First-principles data

CdAg3KC6N6 [P312, #149], biaxially strained by +0.5% in the (0001) plane
functional: PBEsol
volume: 19.6 Å3/atom

RaP2O6 [P-31m, #162]
functional: HSE06+BSE
lowest direct exciton binding energy: 0.690 eV
refractive index n at 589 nm with electron-hole interaction: 1.789

ordered Mg0.5Zn0.5S0.5Se0.5 [R3m, #160], biaxially strained by +2% in the (10-10) plane
functional: PBEsol
strain energy per atom: 5.085 meV atom⁻¹
half-trace of the in-plane stress tensor (compression negative): 1.867 GPa

BiScO4 [Cmmm, #65], at a pressure of 4 GPa
functional: PBEsol
electron effective mass m*: 0.22 mₑ

Pd2Ru3Ta3 [Pmmm, #47]
functional: WC
DOS within ~0.2 eV of EF: 0.750 states/eV per atom

Ni5Zn [P-62m, #189]
functional: r²SCAN
DOS within ~0.2 eV of EF: 1.282 states/eV per atom
spin polarization near EF: -71.00 %
highest spin magnetic moment among all atomic sites: 0.621 Bohr magnetons
ΔE (vs. Cmmm phase): 35.19 meV atom⁻¹

CdNaI3 [R-3, #148]
functional: HSE06
calculated Eg: 3.43 eV

tetragonal Nb5Ge3
functional: HSE12s
DOS within ~0.4 eV of EF: 0.355 states/eV per atom

AsS2 [C2/m, #12], +2% [010] uniaxial strain, lateral dimensions fixed
functional: GW (G₀W₀@r2SCAN)
calculated Eg (direct): 2.239 eV

moncheite (PtTe2), biaxially strained by +2% in the (0001) plane
functional: PET-OMat-S (machine-learned potential)
strain energy per atom: 8.835 meV atom⁻¹
half-trace of the in-plane stress tensor (compression negative): 2.678 GPa

ordered Hf0.5Ti1.5SiC3 [P3m1, #156]
functional: HSE06
calculated Eg: 1.42 eV

NaIBr2 [R-3m, #166]
functional: PBEsol
remark: doubtful
average high-frequency dielectric constant: 3.905
orientationally averaged refractive index in the long-wavelength limit: 1.976

Ti4GeSe10 [P-3m1, #164]
functional: r2SCAN+D3(BJ)
formation enthalpy: -1.08 eV atom⁻¹

MnWCaP2 [I-4m2, #119], +1% uniaxial deformation along [100]
functional: MVS
DOS within ~0.2 eV of EF: 0.465 states/eV per atom
spin polarization near EF: -16.02 %
highest spin magnetic moment among all atomic sites: 3.129 Bohr magnetons

CdMg3CsAs3 [Pmm2, #25]
functional: MACE-MPA-0 (machine-learned potential)
Voigt–Reuss–Hill shear modulus: 14.02 GPa
Young's modulus (Voigt–Reuss–Hill average): 35.01 GPa
Poisson's ratio νH in the Hill approximation: 0.248
longitudinal sound velocity vl (polycrystalline): 3.217 km/s
isotropic aggregate VS: 1.862 km/s
elastic-constant Debye temperature TD: 203.0 K

HfW2S5Te [P3m1, #156]
functional: HSE06+D3(BJ)
DOS within ~0.2 eV of EF: 0.118 states/eV per atom

Co4Ag [I4/m, #87]
functional: r²SCAN
net spin moment: 1.46 μB/atom

CuAg8 [P-3m1, #164]
functional: EAM (force field)
Voigt–Reuss–Hill shear modulus: 32.01 GPa
Young's modulus (Voigt–Reuss–Hill average): 87.39 GPa
C11: 164.8 GPa
C12: 86.29 GPa
C13: 74.57 GPa
C33: 169.1 GPa

GaCuInF6 [P312, #149]
functional: r²SCAN
remark: doubtful: a missing or small moment may come from starting with too little spin, or none
R at 589 nm: 3.854 %
index of refraction n for 589 nm light: 1.488
extinction coefficient k at 589 nm: 0.011
index of refraction n for 193 nm light: 1.392
extinction coefficient k at 193 nm: 0.490

ZnSb2O6 [C2/m, #12]
functional: M05
calculated Eg (direct): 3.672 eV
experimental value: ZnSb2O6 (tri-rutile, P42/mnm): band gap = 3.38 eV (single crystal, optical absorption)

NbWCu2Rh2 [Imm2]
functional: r2SCAN+SOC
formation enthalpy: 0.05 eV atom⁻¹

HgSe [P3221, #154]
functional: mBJ
calculated Eg: 1.82 eV
experimental value: HgSe (F-43m): band gap = 0.0 eV (zero-gap material)

CoCd6 [R-3, #148]
functional: HSE12s
net spin moment: 0.30 μB/atom

Zn2SnCuO4 [Imm2, #44], at a pressure of 4 GPa
functional: TASK
DOS within ~0.2 eV of EF: 0.281 states/eV per atom

C3H5N9 [P-1, #2]
functional: rVV10
volume: 9.7 Å3/atom
experimental value: volume = 9.92 Å³/atom (150 K, diffraction)

CuK7O4 [Imm2, #44]
functional: MACE-MPA-0 (machine-learned potential)
remark: doubtful: it relaxed to a cell whose proportions differ from the given one's by over 8%
Voigt–Reuss–Hill shear modulus: 7.17 GPa
Young's modulus (Voigt–Reuss–Hill average): 18.96 GPa
Poisson's ratio νH in the Hill approximation: 0.323
longitudinal sound velocity vl (polycrystalline): 3.484 km/s
isotropic aggregate VS: 1.781 km/s
elastic-constant Debye temperature TD: 204.3 K

K3SbO4 [P-43n], -4.5% biaxial strain in the (001) plane, other dimensions held
functional: PBEsol
remark: doubtful
directional harmonic mean hole mass ⟨1/mh*⟩⁻¹: 4.526 mₑ

BaScSiF [P4/nmm]
functional: vdW-DF3-opt2
volume: 24.6 Å3/atom

MgNiGaO4 [Imma]
functional: r²SCAN
net spin moment: 0.14 μB/atom

La2CoN3 [Immm]
functional: LDA
DOS within ~0.2 eV of EF: 0.722 states/eV per atom
spin polarization near EF: -41.62 %
highest spin magnetic moment among all atomic sites: 1.141 Bohr magnetons

ZnCu2CrN [P4/mmm, #123], biaxially strained by -1.5% in the (001) plane
functional: LDA
strain energy per atom: 5.505 meV atom⁻¹
half-trace of the in-plane stress tensor (compression negative): -5.566 GPa

In3LaMg4 [P4/mmm, #123]
functional: HSE06
volume: 26.4 Å3/atom